Computed values

(010) TiPdSi2 surface (space group Pmc2_1, no. 26), 9.5 Å film / optB88-vdW / E_vac − E_F 4.77 eV
(010) W2Mo surface (space group Fmmm, no. 69), 4.5 Å film / DFT-LDA / E_vac − E_F 4.56 eV
rhombohedral Sb, neutral vacancy, 32-atom cell / TPSS / DOS within ~0.4 eV of E_F 0.349 states/eV per atom
Ba2F2BrCl (space group P4mm, no. 99), Se at the Cl position, 1 in 4 / PBE0@PBE / theoretical largest gap near E_F 3.464 eV / theoretical HOMO-LUMO energy gap ΔE_HL 2.266 eV / M_tot per cell 1 μ_B / maximum local spin moment 0.343 μ_B
GaSc4Al2N7 (space group I4mm), C substituting for N (site 7 of 7), 14.3% C / GGA-PBE / lattice parameter a 3.151 Å / cell length c 30.32 Å / mean dopant-site bond length (CN = 6) 2.231 Å / lattice volume change on a per-atom basis 1.924 %
KTaO3 (space group P4mm, no. 99) / GGA-PBEsol / atomic volume 12.7 Å3/atom; vs expt.: KTaO3 (Pm-3m): volume = 12.69 Å³/atom (298 K, diffraction)
(110) WMoSi4 surface (space group C2/m, no. 12), 11.8 Å film / AM05 / E_vac − E_F 4.88 eV
Mo2S3Se (space group P3m1, no. 156), neutral vacancy on the Se sublattice, 24-atom cell / r2SCAN0 / theoretical largest gap near E_F 1.623 eV / theoretical HOMO-LUMO energy gap ΔE_HL 1.623 eV; vs expt.: Mo2S3Se (alloy, P63/mmc): optical gap = 1.79 eV (1 layer, photoluminescence)
Re2SiGe (space group P2_1, no. 4) / GGA-PBEsol / DOS within ~0.2 eV of E_F 0.688 states/eV per atom
(110) SiO2 surface (space group I-4, no. 82), 6.3 Å film / AM05 (remark: doubtful: it includes the strain energy of another functional's geometry) / E_surf 1.68 J/m2; vs expt.: SiO2 (phase not stated): mean surface energy = 0.287 J/m²
HfNb3O8 (space group R-3m) / r2SCAN meta-GGA / DOS within ~0.4 eV of E_F 0.672 states/eV per atom
CaSeO4 (space group I4_1/a, no. 88), H at the O position, 1 in 16 / r2SCAN+D3(BJ) / M_tot per cell 1 μ_B / maximum local spin moment 0.428 μ_B
C15 TiCo2 (space group Fd-3m, no. 227), vanadium at the Ti position, 1 in 8 / GGA-PBEsol (remark: doubtful) / M_tot per cell 0.980 μ_B
famatinite Cu3SbS4 (space group I-42m, no. 121) / GGA-PBEsol / DOS within ~0.4 eV of E_F 0.328 states/eV per atom
TiC (space group P63/mmc), B substituting for C, 1 in 16 / GGA-PBE / DOS within ~0.4 eV of E_F 0.166 states/eV per atom
Na2K2HCl3 (space group I4/mmm) / GGA-PBEsol / θ_D from the mean sound velocity 282.3 K
14H-CdI2, isolated sheet, 2 layers / PBE+D3(BJ) / theoretical energy gap 2.34 eV; vs expt.: bulk CdI2 (phase not stated): band gap = 3.1 eV (bulk)
In3AlP2As2 (space group Pmm2, no. 25), N at the P position (next to 4 In), 1 in 8 / r2SCAN meta-GGA / lattice parameter a 4.112 Å / b 8.250 Å / cell length c 5.848 Å / mean dopant-site bond length (CN = 4) 2.230 Å / lattice volume change on a per-atom basis -2.934 %
Se (space group P3121), I substituting for Se, 1 in 27 / r2SCAN+rVV10 (remark: doubtful: it includes the strain energy of another functional's geometry) / substitutional energy 0.91 eV
NbTi3O8 (space group Cmmm, no. 65), neutral vacancy on the Ti sublattice (site 2 of 2), 24-atom cell / r2SCAN meta-GGA / average outward displacement of the defect's nearest neighbors 0.138 Å / largest displacement magnitude among host-lattice atoms 0.183 Å
MnP-type PdSi (space group Pnma) / GGA-PBEsol / DOS within ~0.2 eV of E_F 0.253 states/eV per atom
zinc-blende AlAs (space group F-43m), (110) surface, 14.1 Å film / GGA-PBE / ionization energy 5.21 eV; vs expt.: AlAs (F-43m): ionisation energy = 6 eV
H4MgCdO4 (space group C2/m, no. 12) / PBE+D3(BJ) / mass density 3.794 g/cm^3 / avg. NN distance r_NN 1.218 Å / lattice parameter a 10.86 Å / b 3.323 Å / cell length c 5.875 Å / cell angle beta (conventional cell) 122.3 °
(11-20) MgZnO2 surface (space group R-3m, no. 166), 6.0 Å film / r2SCAN+D3(BJ)-ATM / E_vac − E_CBM 3.65 eV